4H-SnS2 in P63mc, sheet, 1 layer
functional: HSE06@PBE
calculated band gap: 2.4 eV
experiment: bulk SnS2 (4-layer polytype, P63mc): band gap 2.22 eV (optical absorption)

L12 TiZn3 in Pm-3m, no. 221
functional: PET-OMat-S (machine-learned potential)
cell volume per atom: 15 Å³/atom
experiment: volume 15.20 Å³/atom (diffraction)

Nb3TiN4 in P-6m2, C substituting for N (next to 6 Nb), 25% C
functional: DFT-PBE
N(E) within ~0.4 eV of EF: 0.526 states/eV per atom

wurtzite ZnTe in P6_3mc, no. 186, (10-10) surface plane, 14.8 Å film
functional: PET-OMat-S (machine-learned potential)
specific surface energy: 0.2 J/m2
experiment: ZnTe (F-43m): surface energy 0.56 J/m² ((110) face, fracture energy, fracture experiments)

Rb3PtO2 in P4_2/mnm, no. 136
functional: SevenNet-0+D3(BJ) (machine-learned potential)
frequency of the lowest Γ-point optical mode (negative values denote imaginary frequencies): -59.31 1/cm

GeSi5N8 in R-3m, no. 166, neutral Ge(Si) (6-fold site), 28-atom cell, from the pure elements
functional: TPSS
remark: doubtful: it includes the strain energy of another functional's geometry
ΔEf: 3.0 eV

SnSi3 in Pmma, (100) surface, 4.0 Å film, hydrogen-capped
functional: DFT-r2SCAN
remark: doubtful: it includes the strain energy of another functional's geometry
E_surf with the bulk solid and H2 molecules as reference states: 0.150 J/m2

InS in P6_3/mmc, no. 194
functional: PBE+D3(BJ)
cell volume per atom: 26 Å³/atom
experiment: InS (Pnnm): volume 23.29 Å³/atom (diffraction)